First-principles data

We ran r²SCAN on SrCuO2 (Cmcm) and found that its calculated band gap is 1.12 eV. Experimentally, it has a band gap of 1.42 eV (single crystal, 300 K, polarized absorption). When a random solid solution of Sr₀.₂₅Ba₀.₇₅Gd₂O₄ (Pnma, #62) is calculated with HSE, the calculated band gap is 4.77 eV.